antiperovskite La3InN (Pm-3m) was studied in DFT-HSE06, where its calculated energy band gap equals 0.0 eV.
Within DFT-HSE06, Ba2MgIn3 (Cm) (+0.75% biaxial strain in the (001) plane) is found to have a calculated energy band gap of 0.0 eV.
monoclinic MoW₃O₁₂ (Cm) was studied in DFT-HSE06, where its calculated energy band gap equals 2.6 eV.
SrCaCuGa (Amm2) (on the lattice of SrCaPdGa) was studied in HISS, where its calculated energy band gap equals 0.0 eV.
Within HISS, MgZnGe2As4 (Pc) is found to have a calculated energy band gap of 1.6 eV.
Within DFT-HSE06, YInS2 (R-3m) is found to have a calculated energy band gap of 1.5 eV.
tetragonal Si₅C₄Ge (I4̄) was studied in DFT-HSE06, where its calculated energy band gap equals 1.6 eV.
Experiment gives PbI2 (P-3m1) a band gap of 2.55 eV (a direct gap, at about 4 K, from the exciton series). 6R-PbI2 (R-3m) was studied in LDA (VWN), where its calculated energy band gap equals 2.1 eV.